{"formula": "MgZrO3", "sg": "R3c", "xc": "HSEsol", "calculated minimum direct band gap [eV]": 6.377}
{"formula": "MgHgS2 (magnesium mercury sulfide)", "sg": "R3m", "xc": "LDA", "lowest zone-center optical phonon frequency (negative if imaginary) [cm^-1]": 43.08}
{"formula": "GeTe (germanium monotelluride)", "case": "sheet, isotropic in-plane strain of +1%", "xc": "PBEsol", "lowest zone-center optical phonon frequency (negative if imaginary) [cm^-1]": 55.58}
{"formula": "L12 Pt3Fe", "sg": "Pm-3m", "xc": "PBEsol", "net magnetization [μ_B/atom]": 1.08, "experimental value": "Fe0.25Pt0.75 (alloy, Fm-3m): saturation moment per atom = 0.94 μB (4.2 K, magnetization)"}